First-principles data

Within PBE+D3(BJ), ordered W0.75Mo0.25SeTe [Cm] (+1.6% biaxial strain in the (100) plane) is found to have a volume of 22 Å³/atom. Within MS2, bcc metallic silver is found to have a volume of 17 Å³/atom. Measurements on Ag (Fm-3m) find a volume of 16.87 Å³/atom (diffraction). ordered W0.75Mo0.25O3 [Pmm2] (-2.4% uniaxial strain along [010]) was studied in DFT-PBE, where its volume equals 14 Å³/atom. Ag2SnWS6 [R3] was studied in MACE-MPA-0 (machine-learned potential), where its volume equals 21 Å³/atom. BiSbS3 [R3m] was studied in PBE+D3(BJ), where its volume equals 25 Å³/atom. Within PET-OMat-S+D3(BJ) (machine-learned potential), ordered W0.5Mo0.5SSe [P3m1] (+2% biaxial strain in the (0001) plane) is found to have a volume of 19 Å³/atom. Within PET-MAD-S 1.6 (machine-learned potential), Cs2AgYCl6 [Fm-3m] (+4.5% uniaxial strain along [001]) is found to have a volume of 32 Å³/atom. Sr2AlSbO6 [Fm-3m] (at 15 GPa) was studied in PET-OMAD-S (machine-learned potential), where its volume equals 11 Å³/atom. Within MACE-MPA-0 (machine-learned potential), FePt (iron platinum) [R-3m] is found to have a volume of 14 Å³/atom. As measured, FePt (P4/mmm) has a volume of 13.70 Å³/atom (diffraction). ordered PtSi0.25Ge0.75 [Pm] was studied in DFT-PBE, where its volume equals 18 Å³/atom. SnO2 (tin(IV) oxide) [P42/nmc] was studied in DFT-PBE, where its volume equals 12 Å³/atom. In the lab, SnO2 (P42/mnm) shows a volume of 11.92 Å³/atom (diffraction). Li2MnNbO4 [Imma] (+1.5% biaxial strain in the (010) plane) was studied in DFT-PBE, where its volume equals 10 Å³/atom. Within PW91, cubic NaWO3 is found to have a volume of 12 Å³/atom. Measurements on NaWO3 (Pm-3m) find a volume of 11.50 Å³/atom (diffraction). Within optB88-vdW, Pt3PdGeSi3 [Pm] (+3% biaxial strain in the (100) plane) is found to have a volume of 16 Å³/atom. Within DFT-PBEsol, wurtzite indium monoantimonide (+2% biaxial strain in the (0001) plane) is found to have a volume of 35 Å³/atom. When unstrained InSb (F-43m) is measured, the volume is 33.98 Å³/atom (diffraction). Within DFT-PBEsol, NbZrCN [P4/mmm] (at 8 GPa) is found to have a volume of 11 Å³/atom.